DFT results

1. monoclinic ordered Ge0.75Sn0.25O2 (C2/m): WC calculated minimum direct band gap 1.171 eV
2. As2Se3, sheet, +1.6% uniaxial strain along a shortest lattice vector: HSE06@PBE calculated minimum direct band gap 2.503 eV
3. hexagonal lanthanum oxide, +1.5% [1-100] uniaxial strain: DFT (PBEsol) calculated minimum direct band gap 3.876 eV [measured: La2O3 (C-form, Ia-3): optical gap 5.6 eV (film, onset of strong absorption, UV absorption edge)]
4. orthorhombic ordered Hf0.5Zr0.5O2 (Cmmm): GLLB-SC calculated minimum direct band gap 6.592 eV
5. trigonal indium gallium aluminum nitride (InGaAlN3) (P3m1): PBE0 calculated minimum direct band gap 2.612 eV
6. tetragonal scandium niobate (ScNbO4) (P-4m2), P = 20 GPa: hybrid DFT (HSE06) calculated minimum direct band gap 3.803 eV [measured: ScNbO4 (P2/c): optical gap 4.8 eV (from a fit with excitons, not a Tauc plot, at room temperature, by diffuse reflectance, on a powder)]
7. triclinic ordered Si2.75Ge0.25N4 (P1), -2% [001] uniaxial strain: GFN1-xTB (tight binding) calculated minimum direct band gap 4.270 eV
8. Mg2ZnO3 (P-3m1): HSE06@PBE calculated minimum direct band gap 5.111 eV